First-principles data

tetragonal GeS₂ in I4̄2d, cell parameters taken from GeSe₂
functional: HSE06@PBE
calculated band-gap energy: 3.50 eV
lab value: unstrained GeS2 (amorphous): optical gap 3.15 eV

rock-salt CaS, ε_[001] = -1%, uniaxial
functional: GW (G0W0@PBE)
calculated band-gap energy: 4.04 eV
lab value: unstrained CaS (NaCl type, Fm-3m): band gap 4.43 eV (single crystal, 2 K, indirect, X conduction band to Γ valence band)

tetragonal TiCoCuAl in P4mm
functional: DFT (PBEsol)
calculated band-gap energy: 0.00 eV

half-Heusler HfNiSi
functional: DFT (PBEsol)
calculated band-gap energy: 0.71 eV

B1 PbSe
functional: vdW-DF-C09
calculated band-gap energy: 0.40 eV
lab value: band gap 0.26 eV (rocksalt, direct)

sphalerite ZnSe, biaxial ε∥ = -1%, (001) plane
functional: GW (G0W0@PBE)
calculated band-gap energy: 2.40 eV
lab value: unstrained ZnSe (F-43m): band gap 2.7 eV (bulk)

monoclinic Mg₆SbAs₃ in Cm
functional: GLLB-SC
calculated band-gap energy: 1.81 eV

rock-salt CaTe in Fm-3m
functional: DFT-LDA
calculated band-gap energy: 1.19 eV
lab value: optical gap 4.1 eV

cubic TiF₂ in Fm3̄m
functional: r2SCAN+rVV10
calculated band-gap energy: 1.21 eV

cubic MgO in Fm3̄m
functional: HSE06 hybrid DFT
calculated band-gap energy: 6.48 eV
lab value: band gap 7.83 eV (rock salt)

orthorhombic YSc₂InN₄ in Cmmm
functional: MS2
calculated band-gap energy: 1.07 eV

trigonal GaBPSb in P3m1, ε_[0001] = -1.5%, uniaxial
functional: HSE06@PBE
calculated band-gap energy: 1.21 eV